formula; symmetry; experiment; theory; result
CdSnSeBr2; Pnma, orthorhombic; -; r2SCAN+rVV10; "calculated density 5.45 g/cm3; formation energy ΔE_cp relative to the most competing phases 33 meV atom⁻¹; cohesive energy per atom 2.88 eV atom⁻¹"
Li5CuS3; P3m1, trigonal; -; HISS; "HISS-predicted energy gap 3.63 eV; calculated smallest vertical gap relative to the band gap E_g, both from HISS 0.30 eV"
H2O; Cmc21; volume 10.72 Å³/atom (diffraction); DFT-PBE; average volume per atom 10.2 Å³ per atom
BaSe2; C2/c, monoclinic; volume 33.10 Å³/atom (diffraction); DFT-r2SCAN; average volume per atom 33.8 Å³ per atom
LaPd2Si2; I4/mmm, tetragonal; -; DFT-r2SCAN; "calculated density 7.41 g/cm3; formation energy ΔE_cp relative to the most competing phases -44 meV atom⁻¹; cohesive energy per atom 5.25 eV atom⁻¹; D(E_F) 0.46 per eV per atom"
Rb2LiInF6; Fm-3m, cubic; -; the RPA on formation and cohesion (on PBEsol's orbitals); cohesive energy in the random-phase approximation 3.81 eV atom⁻¹
NaHF2; R-3m, rhombohedral; -; diffusion Monte Carlo on cohesion (with LDA's fixed nodes); E_coh (DMC) 3.71 eV atom⁻¹
KBe2F5; I41; -; DFT-HSE06; calculated VBM–CBM gap 9.29 eV
KCaLaH6; P-6, hexagonal; -; derived from r2SCAN and from the RPA on formation and cohesion (on PBE's orbitals); random-phase approximation (RPA) correction to the energy of formation 0.06 eV atom⁻¹
YPt2In; P6_3/mmc, hexagonal; -; DFT-HSE06; calculated VBM–CBM gap 0.00 eV
LaTeI; Pmmn, orthorhombic; -; r2SCAN+rVV10; "calculated density 5.06 g/cm3; formation energy ΔE_cp relative to the most competing phases 76 meV atom⁻¹; cohesive energy per atom 4.49 eV atom⁻¹"
Co7Pt; Fmm2, orthorhombic; -; DFT-r2SCAN; "calculated density 11.09 g/cm3; cohesive energy per atom 4.86 eV atom⁻¹; D(E_F) 0.778 per eV per atom"
CeIr2B2; I4/mmm, tetragonal; -; DFT-r2SCAN; magnetic moment 0.18 Bohr magnetons per atom
MnV2O6; C2/m; -; r2SCAN+U; ΔE_f -2.28 eV atom⁻¹
CsMnBrCl3; R3; -; r2SCAN+U+rVV10; average volume per atom 30.5 Å³ per atom
CsMn4N3; P4/mmm, tetragonal; -; DFT-r2SCAN; average volume per atom 15.1 Å³ per atom
Sr2CaF6; Immm, orthorhombic; -; r2SCAN0; "calculated E_g^dir 10.36 eV; calculated density 4.03 g/cm3; formation energy ΔE_cp relative to the most competing phases 12 meV atom⁻¹"
3R-NbSe2; R3m, rhombohedral; NbSe2 (hexagonal, P63/mmc): density 6.3 g/cm³ (298 K); vdW-DF-cx; "calculated density 6.51 g/cm3; formation energy ΔE_cp relative to the most competing phases 6 meV atom⁻¹; D(E_F) 0.93 per eV per atom"
LiGdCl4; I4_1/a, tetragonal; -; DFT-PBE; "max. atomic moment 6.91 μ_B; J_s 0.58 T; magnetic energy difference ΔE = E_other − E_FM (lowest-energy other order) 0.0 meV per magnetic atom"
Na2Ni(SO4)F2; C2/m, monoclinic; -; DFT-r2SCAN; ΔE_f -2.02 eV atom⁻¹
rutile CrO2; P4_2/mnm, tetragonal; density 4.83 g/cm³ (rutile); DFT-HSE06; calculated density 5.00 g/cm3
Y2BiO3Br3; P4/nmm, tetragonal; -; DFT-HSE06; calculated E_g^dir 3.45 eV
HfClF3; Pnma, orthorhombic; -; DFT-r2SCAN; ΔE_f -3.48 eV atom⁻¹
Na3TaSe2S2; Fmm2, orthorhombic; -; r2SCAN+rVV10; average volume per atom 24.0 Å³ per atom
LaTiN2; Pmmn, orthorhombic; -; DFT-r2SCAN; "calculated density 6.37 g/cm3; formation energy ΔE_cp relative to the most competing phases 16 meV atom⁻¹; cohesive energy per atom 6.26 eV atom⁻¹; D(E_F) 0.39 per eV per atom"
CuNi2S4; Fd-3m; -; DFT-r2SCAN; ΔE_f -0.43 eV atom⁻¹
Mg2TeS; I-42d, tetragonal; -; HSEsol; ΔE_f -1.27 eV atom⁻¹
half-Heusler HfPdSn; -; -; DFT-r2SCAN; "calculated density 10.60 g/cm3; formation energy ΔE_cp relative to the most competing phases -172 meV atom⁻¹; cohesive energy per atom 5.35 eV atom⁻¹"
Mn2Co4GaAs; P4/mmm; -; DFT-r2SCAN; "max. atomic moment 3.20 μ_B; J_s 1.27 T; modulus of the electron spin polarization P(E_F) 75 %; magnetic energy difference ΔE = E_other − E_FM (lowest-energy other order) 171 meV per magnetic atom"
HfTiN2Cl2; P2_1/m, monoclinic; -; r2SCAN+rVV10; average volume per atom 18.0 Å³ per atom
LiLuO2; R-3m, rhombohedral; -; PBE0; calculated VBM–CBM gap 6.85 eV
Th2TcN3; Immm; -; DFT-r2SCAN; average volume per atom 14.9 Å³ per atom